Computed values

Compound; Symmetry; System; Functional; Remark; Result; measured
UPdSb; P63/mmc; -; MACE-MPA-0 (machine-learned potential); -; formation energy per atom -0.48 eV per atom; -
TaV2Ge2; P4/mbm, #127; uniaxial strain ε = +2% along [100]; r2SCAN; -; "c-axis length 3.277 Å; calculated density 9.573 g cm⁻³; mean NN distance 2.542 Å; minimum first-shell coordination distance d_min of Ta 2.621 Å; maximum first-shell Ta–neighbour separation r_max 2.637 Å; average lateral strain -0.777 %"; -
YGeTaO6; P312, #149; -3% (0001) biaxial strain; DD-r2SCANH; -; "onset energy of strong light absorption (abs. coeff. 10/μm) 6.948 eV; 589 nm reflectivity 9.890 %; n(589 nm) 1.917; extinction coefficient at 589 nm 0.000; n(193 nm) 2.363; extinction coefficient at 193 nm 0.002"; -
YCuSi; P4/nmm; -; PET-OMat-S (machine-learned potential); without LO-TO splitting; highest phonon wavenumber at q = 0 (without LO–TO splitting) 293 cm⁻¹; -
Ti2CoAl5; C2/m, #12; -; LDA (VWN); -; D(E) averaged from about 0.2 eV below to about 0.2 eV above EF 0.662 states/eV per atom; -
LiLa2FeO6; R-3, #148; uniaxial strain ε = -1.5% along [0001]; mBJ; not the ground state; total magnetic moment per atom 0.30 μB per atom; -
6H-silicon carbide; -; +5.4% [11-20]/[1-100] shear strain; DD-RSH-CAM; -; computed smallest direct gap 4.189 eV; unstrained SiC (cubic, F-43m): smallest direct gap = 6.0 eV (300 K)
CaLa2Ag6; P6/mmm; -; PET-OMat-S (machine-learned potential); -; "VRH shear modulus G 13.57 GPa; Young's modulus E in the Hill approximation 37.11 GPa; c11 87.42 GPa; c12 59.60 GPa; c13 38.04 GPa; c33 39.09 GPa"; -
Sr4HgPb2; R-3m, #166; -; LDA; -; computed smallest direct gap 0.291 eV; -
Li7NbO6; R3; +1% biaxial strain in the (11-20) plane; MACE-MPA-0 (machine-learned potential); -; volume per atom 9.7 Å³ per atom; -
cesium tetrafluoroaluminate (CsAlF4); P4/mmm, #123; -; PBEsol; -; highest phonon frequency at q = 0 for the cell used in the calculation 673.4 cm⁻¹; -
rutile vanadium dioxide; -; +2.25% [110]/[001] shear strain; r2SCAN; -; "D(E) averaged from about 0.2 eV below to about 0.2 eV above EF 0.458 states/eV per atom; spin polarization near the Fermi level 100 %; maximum local spin moment 0.961 Bohr magnetons; energy relative to the unstrained structure 2.031 meV per atom; shearing stress 2.932 GPa"; -
As2Ge3S3Te3; R3m, #160; -; r2SCAN+rVV10; -; formation energy per atom -0.07 eV per atom; -
CaMg5ZnCu; C2/m; -; MACE-MPA-0 (machine-learned potential); -; "polycrystalline transverse sound velocity 2.371 km s⁻¹; θD from the mean sound velocity 279.3 K"; -
Pt2Au3; I4/mmm, #139; -; HSE06; -; D(E) averaged from about 0.2 eV below to about 0.2 eV above EF 0.346 states/eV per atom; -
Cr3Rh13; Amm2; at 16 GPa; mBEEF; -; total magnetic moment per atom 0.30 μB per atom; -
InGaPAs; Cm; +2% uniaxial strain along [001]; LAK; -; computed Eg 0.82 eV; -
UFeS3; Cmcm, #63; uniaxial strain ε = +1.6% along [001]; PBEsol; -; "unit cell dimension a 3.620 Å; lattice parameter b 10.23 Å; c-axis length 8.568 Å; calculated density 8.167 g cm⁻³; mean NN distance 2.372 Å; minimum first-shell coordination distance d_min of Fe 2.277 Å"; -
TiNbRh2Cu; Ama2, #40; -; HSE06; -; volume per atom 15.5 Å³ per atom; -
Pt2Pd3; I4/mmm; -; HSE06; -; bulk modulus 218 GPa; -
BaCdBiBr; P4/nmm, #129; -; r2SCAN; -; D(E) averaged from about 0.2 eV below to about 0.2 eV above EF 0.108 states/eV per atom; -
In3TiSn2O6; C2/c; -; HISS; -; D(E) averaged from about 0.4 eV below to about 0.4 eV above EF 0.111 states/eV per atom; -
TlIn4I5; R-3m, #166; -; PET-OMat-S (machine-learned potential); -; frequency of the lowest Γ-point optical mode (negative values denote imaginary frequencies) 19.76 cm⁻¹; -
calcium zirconate (CaZrO3); R-3c, #167; -; MACE-MPA-0 (machine-learned potential); -; "c11 261.6 GPa; c12 153.0 GPa; c13 91.60 GPa; c33 205.7 GPa; c44 0.58 GPa"; -
carbon dioxide (CO2); Fm-3m, #225; -; vdW-DF-cx; -; volume per atom 7.4 Å³ per atom; CO2 (Pa-3): volume = 14.82 Å³/atom (150 K, diffraction)
ScGa3Al3N7; Cm; -1.5% uniaxial strain along [010]; PBEsol; -; electron band mass 0.28 m_0; -
PbTi3O7; P21/m, #11; -; r2SCAN; -; "minimum first-shell coordination distance d_min of Ti 1.771 Å; maximum first-shell Ti–neighbour separation r_max 2.288 Å"; -
URhIn; P-62m, #189; +0.5% (0001) biaxial strain; PBEsol+SOC; -; computed Eg 0.00 eV; -
TiCrAs2; Pmc21; -; BLYP; -; total magnetic moment per atom 0.50 μB per atom; -
Ag2AuSbTe4; I-42m, #121; -; MACE-MPA-0 (machine-learned potential); -; bulk modulus 36 GPa; -
In2Al2NAs3; P3m1, #156; -; HSE06; doubtful: it includes the strain energy of another functional's geometry; formation energy per atom -0.18 eV per atom; -
BaNa2GeSSe3; Cmm2, #35; -; HSE06; -; formation energy per atom -1.26 eV per atom; -